* Sn2GeSi2CN8 (Pm): PET-OMat-S+D3(BJ) (machine-learned potential) mean atomic volume 11.8 Å³/atom
* ZrTi2NbB8 (Cmmm): DFT-PBE mean atomic volume 9.2 Å³/atom
* rhombohedral Rb1 S2 Y1 (No. 166): DFT-r2SCAN mean atomic volume 27.4 Å³/atom; vs measured: volume 26.95 Å³/atom (302 K, diffraction)
* CeCu2SiGe (I4mm): CHGNet 0.3.0 (machine-learned potential) mean atomic volume 17.0 Å³/atom
* inverse perovskite Ca3SnO: TPSS mean atomic volume 22.6 Å³/atom; vs measured: volume 22.59 Å³/atom (diffraction)
* tetragonal Au1 K1 Na2 O1 (No. 123): DFT-PBEsol mean atomic volume 22.0 Å³/atom
* monoclinic Cs1 H2 O4 P1 (No. 11): MACE-MPA-0 (machine-learned potential) mean atomic volume 15.4 Å³/atom; vs measured: volume 14.67 Å³/atom (diffraction)
* orthorhombic Zn1 Zr2 (No. 69): PET-OMAD-S (machine-learned potential) mean atomic volume 19.7 Å³/atom
* hexagonal C2 N1 Nb3 (No. 182): DFT-PBEsol mean atomic volume 10.8 Å³/atom
* orthorhombic Al1 Ga2 In2 Sb5 (No. 20): PET-OMat-S (machine-learned potential) mean atomic volume 32.6 Å³/atom
* monoclinic Ni1 P1 S3 (No. 12): PBE+D3(BJ) (remark: not the ground state) mean atomic volume 17.8 Å³/atom
* orthorhombic As1 Mn1 (No. 62): MACE-MPA-0 (machine-learned potential) mean atomic volume 14.6 Å³/atom
* monoclinic Nb1 Si4 Ti1 (No. 11): SevenNet-0 (machine-learned potential) mean atomic volume 14.8 Å³/atom
* tetragonal Ge1 O4 Si1 (No. 141): SevenNet-l3i5 (machine-learned potential) mean atomic volume 9.5 Å³/atom
* Sn2SeS (P4/mmm): DFT-PBEsol mean atomic volume 24.9 Å³/atom
* tetragonal Cu1 Ni1 (No. 129): EAM (force field) mean atomic volume 11.5 Å³/atom
* orthorhombic C1 Ge1 Sn2 (No. 31): DFT-r2SCAN mean atomic volume 21.6 Å³/atom
* GaAlAs2 (Cm): r²SCAN+D3(BJ) mean atomic volume 22.5 Å³/atom
* rutile (TiO2): DFT-PBE mean atomic volume 10.7 Å³/atom; vs measured: volume 10.40 Å³/atom (diffraction)
* orthorhombic Co1 Ir1 Ru1 (No. 44): MACE-MPA-0 (machine-learned potential) mean atomic volume 13.2 Å³/atom
* MoPBr (P63mc): r²SCAN+D3(BJ)-ATM mean atomic volume 19.2 Å³/atom
* zinc-blende ZnS (F-43m): DFT-r2SCAN mean atomic volume 19.4 Å³/atom; vs measured: volume 19.84 Å³/atom (diffraction)
* cubic Al3 Ga1 N4 (No. 221): DFT (LDA) mean atomic volume 8.4 Å³/atom
* Li2TaNbO6 (R-3): SevenNet-0 (machine-learned potential) mean atomic volume 11.0 Å³/atom
* hexagonal Ga1 In1 Zr4 (No. 187): DFT (LDA) mean atomic volume 20.0 Å³/atom
* beta-HfNI: PBE+D3(BJ) mean atomic volume 20.2 Å³/atom
* rhombohedral Br3 Cl3 Pt1 Rb2 (No. 160): DFT-PBE mean atomic volume 32.4 Å³/atom
* GeSi2C2Sn (I-4m2): PET-MAD-S 1.6 (machine-learned potential) mean atomic volume 15.3 Å³/atom
* chalcopyrite CdSiAs2 (No. 122): DFT-r2SCAN mean atomic volume 24.0 Å³/atom
* hexagonal Cu3 Sn1 (No. 194): DFT-PBEsol mean atomic volume 13.9 Å³/atom; vs measured: Cu3 Sn1 (Cmcm): volume 14.28 Å³/atom (293 K, diffraction)
* Fe2PtNi (Pmmm): DFT-PBE mean atomic volume 12.7 Å³/atom
* orthorhombic Nb1 O5 Ta1 (No. 31): CHGNet 0.3.0 (machine-learned potential) mean atomic volume 14.4 Å³/atom